According to DFT-PBEsol, Sc4As3Se (space group Cmmm) (on the lattice of Sc4As3S) has an electrical resistivity at 300 K of 15 μΩ cm. At the PET-OMat-S+D3(BJ) (machine-learned potential) level, BeInAlTeSe3 (space group P1) (at 1.5 GPa) shows a mean atomic volume of 24 Å³ per atom. According to DFT-PBEsol, SrPb2Se3 (space group P-3m1) has a harmonic mean of the directional hole effective masses of 0.242 m_0, a modulus of rigidity (Hill average) of 28.26 GPa, a modulus of elasticity (Hill average) of 71.52 GPa, a single-crystal elastic constant C11 of 85.84 GPa and a single-crystal elastic constant C12 of 26.04 GPa. According to HSEsol, AlNb2Mo2W (space group Cm) has a density of states N(E) averaged over approximately E_F ± 0.4 eV of 0.579 states/eV per atom and an energy relative to the composition-weighted average of AlNb2Mo3 and AlNb2W3 in their Cmmm forms of 5.189 meV per atom. At the PET-OMAD-S (machine-learned potential) level, Cs2MgI4 (space group I4/mmm) shows a single-crystal elastic constant C11 of 25.27 GPa, a single-crystal elastic constant C12 of 4.23 GPa, a single-crystal elastic constant C13 of 6.90 GPa, a single-crystal elastic constant C33 of 24.62 GPa, a single-crystal elastic constant C44 of -0.04 GPa and a maximum zone-centre vibrational frequency of the computational cell of 185.5 cm-1. According to r2SCANh, CsZnBiF6 (space group P312) (-1% biaxial strain in the (10-10) plane) has a computed minimum vertical band gap of 6.030 eV. At the PET-OMat-S (machine-learned potential) level, Mg2Zn2S3Te (space group Amm2) (at 1 GPa) (remark: without LO-TO splitting) shows an ω_max(Γ) of 379 cm-1. At the DFT (LDA) level, AgGa2Ge (space group P4/mmm) shows a computed band gap E_g of 0.0 eV. According to HISS, Ti6Nb2VZn3 (space group Cmmm) (-1.2% biaxial strain in the (001) plane) has a mean atomic volume of 16 Å³ per atom. According to DFT-PBEsol, ZnGaPO (space group Pca2_1) has a formation energy of -0.9 eV per atom. At the DFT-PBEsol level, In6ZnGeN8 (space group P-42m) shows a single-crystal elastic constant C44 of 84.78 GPa, a Voigt-Reuss-Hill Poisson ratio ν_VRH of 0.320, a longitudinal sound speed in the polycrystalline material of 5.707 km/s, a shear sound speed (polycrystalline) of 2.939 km/s and a θ_D from the mean sound velocity of 402.6 K. At the r2SCAN+rVV10 level, MgZn4S4Te (space group R3m) shows a computed minimum vertical band gap of 0.758 eV. At the PET-MAD-S 1.6 (machine-learned potential) level, Cs2CaMgSb2 (space group P-4m2) shows a modulus of rigidity (Hill average) of 11.87 GPa, a modulus of elasticity (Hill average) of 29.42 GPa, a single-crystal elastic constant C11 of 40.06 GPa, a single-crystal elastic constant C12 of 6.42 GPa, a single-crystal elastic constant C13 of 12.20 GPa and a single-crystal elastic constant C33 of 28.14 GPa. According to DFT (LDA), BaZnAl3 (space group I-4m2) has a density of states N(E) averaged over approximately E_F ± 0.2 eV of 0.325 states/eV per atom. When Sn (I41/amd) is measured, the volume is 27.05 Å³/atom (diffraction). According to DFT-PBEsol, white tin (tin) has a mean atomic volume of 27 Å³ per atom. At the r2SCAN+D3(BJ)+SOC level, Sb3InSe2S2Te2 (space group Cm) shows a harmonic mean of the directional hole effective masses of 0.237 m_0. According to DFT (LDA), TaVRu2 (space group P4/mmm) has a mean atomic volume of 14 Å³ per atom. At the DFT-PBEsol level, Ag2SnS2Te (space group Imm2) shows a formation energy of -0.2 eV per atom. According to DFT (LDA), Sr2Ca2Ru4SiGe3 (space group I4mm) has a density of states N(E) averaged over approximately E_F ± 0.4 eV of 0.452 states/eV per atom. At the DFT-r2SCAN level, Ga7P3As3Sb (space group R3m) (+2.4% uniaxial strain along [0001]) shows a mean atomic volume of 23 Å³ per atom. According to DFT-PBEsol, Lu4SnC2P (space group P-6m2) has a density of states N(E) averaged over approximately E_F ± 0.2 eV of 0.258 states/eV per atom, a modulus of rigidity (Hill average) of 64.88 GPa, a modulus of elasticity (Hill average) of 158.8 GPa, a single-crystal elastic constant C11 of 177.4 GPa, a single-crystal elastic constant C12 of 61.85 GPa and a single-crystal elastic constant C13 of 45.08 GPa. At the DFT (LDA) level, Li4OI2 (space group I4/mmm) shows a formation energy of -1.7 eV per atom. Experimentally, ZnCN2 (I-42d) has a band gap of 4.32 eV (indirect gap). According to DFT-HSE06, ZnCN2 (space group R-3m) has a computed band gap E_g of 3.4 eV. According to DFT-r2SCAN, CaTiPt2Ge (space group I-4m2) has a formation energy of -0.9 eV per atom.